IrNiSb2Sr (P4/nmm) / PBEsol / formation energy -0.5 eV/atom
lanthanum diselenide (P21/c) / PET-OMat-S (machine-learned potential) / formation energy -1.8 eV/atom
GaLa3O (P4/mmm), (110)-oriented surface, 8.0 Å thick layer / rMS-RPBEl / density of states within about 0.2 eV of the Fermi level 0.716 states/eV per atom
MgCu2SnSe4 (Pmn21) / PET-OMat-S (machine-learned potential) / volume 25 Å³/atom
AgAl4Au3La2 (P-4m2), neutral Al vacancy (V_Al) (site 1 of 3), 30-atom simulation cell, with respect to the elemental phases / r²SCAN+SOC (remark: doubtful: it includes the strain energy of another functional's geometry) / formation energy 2.2 eV
KInSbH (R3m), (11-20) surface, 13.6 Å film / HISS (remark: doubtful: it includes the strain energy of another functional's geometry) / surface energy 0.4 J/m2
AgDyTe2 (P-421m) / PBEsol / volume 28 Å³/atom
In4Y3 (R-3), neutral B interstitial defect (B_i), cell size N_atoms = 28 / r²SCAN+SOC / density of states within about 0.4 eV of the Fermi level 0.573 states/eV per atom
BiSc3Te2 (I4/mmm), (110)-oriented surface, 5.8 Å thick layer / HSE06 / density of states within about 0.2 eV of the Fermi level 0.592 states/eV per atom
2H β-CCuNS, substitutional W impurity at the Cu site (W_Cu), substituted fraction x = 1/8 / M06-2X (remark: doubtful) / computed widest gap near the Fermi level 3.404 eV [observed: undoped CCuNS (P63mc): band gap = 3.6 eV]
Ba8Ca (I4/mmm), (100)-oriented surface, 12.8 Å thick layer / HISS / density of states within about 0.2 eV of the Fermi level 1.394 states/eV per atom
Ti4InGeN2 (P-6m2), S substituting for N, 1 in 8 / LDA (remark: doubtful: it includes the strain energy of another functional's geometry) / substitution energy 2.6 eV
AgHfRh2 (P4/mmm), neutral Ag vacancy (V_Ag), 32-atom simulation cell, with respect to the elemental phases / r2SCAN / formation energy 1.8 eV
WPt3Ni (C2/c) / r2SCAN / shortest distance between two atoms 2.677 Å
BiHfMg (P4/nmm), (100)-oriented surface, 10.8 Å thick layer / HSE06 / work function 4.0 eV
Au2LaZn2 (I4/mmm), substitutional In impurity at the Zn site (In_Zn), substituted fraction x = 1/10 / MACE-MPA-0 (machine-learned potential) / substitution energy 0.0 eV